According to HSE06@PBE, Mg3SSe5Zn3 [Cm] (under biaxial strain of +2.25% in the (001) plane, other dimensions fixed) has a computed smallest direct gap of 2.446 eV.
According to r2SCAN+D3(BJ), cadmium mercury telluride (CdHgTe2) [P3m1] has a volume of 34.7 Å³ per atom.
According to optB86b-vdW, tantalum nitride (TaN) [P63/mmc] has a volume of 10.8 Å³ per atom. Experiment gives TaN (P63/mmc) a volume of 9.89 Å³/atom (diffraction).
According to r²SCAN, BaBrPPb [Pmm2] has a volume of 44.7 Å³ per atom.